First-principles data

ScAl(OH)6 (No. 148) | an optimally tuned hybrid (PBE-based) | excess of the minimum direct energy gap over Eg as predicted by the optimally tuned hybrid 0.20 eV | tuned short-range exact-exchange admixture 35.6 % | quadratic spread of the Wannier function used to tune the functional 1.87 Å²
SiO2 (silicon(IV) oxide) (No. 46) | r²SCAN0 | computed energy band gap 8.46 eV; vs lab value: SiO2 (hexagonal, P3121): band gap = 8.9 eV (direct)
GdPt2Si2 (No. 129) | r²SCAN | density 11.57 g/cc | energy relative to competing phases -77 meV/atom | cohesive energy 6.10 eV/atom | electronic density of states at the Fermi level N(EF) 0.44 per eV per atom
nichromite (nickel(II) chromite) | r²SCAN | volume 10.2 Å³/atom; vs lab value: volume = 10.24 Å³/atom (302 K, diffraction)
Ba2VO4 (I4/mmm) | r²SCAN | density 6.09 g/cc | energy relative to competing phases 24 meV/atom | cohesive energy 5.83 eV/atom
HfZrAl2 (No. 160) | r²SCAN | computed energy band gap 0.00 eV
BrF5 (bromine(V) fluoride) (No. 79) | r²SCAN+rVV10 | ΔEf -1.03 eV/atom
MgCo2Ni2B4 (No. 105) | r²SCAN | net magnetization 0.00 Bohr magnetons per atom
TlVCl3 (No. 194), double counting: following, kelvin: 600 | PBEsol+DMFT at 600 K, paramagnetic | DMFT band gap in the paramagnetic phase 2.3 eV | DMFT long-time local moment along one axis in the paramagnetic state, maximum over sites 2.9 μB | largest DMFT instantaneous on-site magnetic moment (z component) 3.01 μB
RbFe2F6 (No. 44) | r²SCAN+U | net magnetization 0.11 Bohr magnetons per atom
B3C2N3 (R3m) | GGA-PBE | density 3.45 g/cc | energy relative to competing phases 193 meV/atom | cohesive energy 7.04 eV/atom
BiIrS (P213) | r²SCAN+rVV10 | modulus of rigidity 84 GPa | E-modulus 211 GPa
NaLiBa2F6 (No. 14), element: Li, temperature: 600, vacancies: 2 | PET-MAD, by classical dynamics (remark: an upper limit) | log10 of the Li tracer diffusion coefficient (or its upper bound) at 600 K with 2% Li vacancies, from MD with a universal interatomic potential -7.49 cm²/s | base-10 logarithm of the lithium ion conductivity (or its upper limit) at 600 K with 2% vacancies on the lithium sublattice from molecular dynamics using a universal machine-learning potential -3.17 S/cm
LiNiSe2 (P-3m1) | r²SCAN+rVV10 | net magnetization 0.25 Bohr magnetons per atom
LiMnCl3 (No. 161) | r²SCAN+U | volume 20.5 Å³/atom
Ti2CO2 MXene | r²SCAN+rVV10 | bulk modulus K 109 GPa
IrSbP (No. 14) | r²SCAN | ΔEf -0.64 eV/atom
KCd2InCl6 (No. 225) | HSE | computed Eg (direct) 3.29 eV
HfV2S4 (No. 53) | r²SCAN | ΔEf -1.51 eV/atom
Li2CrSiN4 (No. 82) | r²SCAN | ΔEf -0.79 eV/atom
ferroelectric potassium arsenate monobasic | r²SCAN+rVV10 | net magnetization 0.00 Bohr magnetons per atom
perovskite barium hafnium sulfide | r²SCAN+rVV10 | ΔEf -2.16 eV/atom
V2ReO6 (No. 12) | r²SCAN | density 6.86 g/cc | energy relative to competing phases 16 meV/atom | cohesive energy 6.06 eV/atom | electronic density of states at the Fermi level N(EF) 0.34 per eV per atom
NaV2F5 (No. 44) | r²SCAN+U | transport spin polarization for the optimal current direction 0.0 % | max. AM spin splitting 0.00 eV | average altermagnetic spin splitting 0.000 eV | energy by which the lowest altermagnetic ordering is favored over its best non-AM competitor -5.1 meV per magnetic atom